{"compound": "InAl3B2N6", "space_group": "P3m1", "system": "on the lattice of GaAl3B2N6", "method": "DFT-PBE", "calculated band gap [eV]": 1.16}
{"compound": "Ga2Al4As3Sb3", "space_group": "Cm", "system": "shear strain of +4.5% between the [100] and [010] directions", "method": "PBE0@PBE", "calculated band gap [eV]": 1.53}
{"compound": "2H-zinc sulfide", "lab value": "band gap = 3.91 eV (2H, 2 K, gap at Gamma)", "method": "PBE0@PBE", "calculated band gap [eV]": 3.95}
{"compound": "MgCd4ZnTe6", "space_group": "Cm", "method": "GLLB-SC", "calculated band gap [eV]": 1.71}
{"compound": "GeSe", "system": "sheet", "method": "DFT-HSE06", "calculated band gap [eV]": 1.54}
{"compound": "ordered Ba0.5Sr0.5ZrO3", "space_group": "P4/mmm", "system": "(001)-plane biaxial strain: +0.75%", "method": "DFT-r2SCAN", "calculated band gap [eV]": 3.74}
{"compound": "ordered Mo0.25W0.75S2", "space_group": "Pmm2", "lab value": "Mo0.25W0.75S2 (alloy, P63/mmc): optical gap = 1.9 eV (1 layer, reflectance contrast at room temperature)", "method": "PBE+D3(BJ)", "calculated band gap [eV]": 0.82}
{"compound": "In2GaPAs2", "space_group": "P3m1", "system": "+1% [0001] uniaxial strain", "method": "HSEsol", "calculated band gap [eV]": 0.56}
{"compound": "ordered Ga0.5Al0.5As0.5Sb0.5", "space_group": "P3m1", "system": "constrained to the GaAlPSb lattice", "method": "PBE+D3", "calculated band gap [eV]": 0.50}
{"compound": "MgTaReZn", "space_group": "F-43m", "method": "DFT-r2SCAN", "calculated band gap [eV]": 0.00}
{"compound": "Ge5SiN8", "space_group": "I-4", "system": "-4.5% biaxial strain in the (100) plane, other dimensions held", "method": "HSE06@PBE", "calculated band gap [eV]": 4.59}
{"compound": "ordered PbS0.5Se0.25Te0.25", "space_group": "P3m1", "method": "DFT-HSE06", "calculated band gap [eV]": 1.37}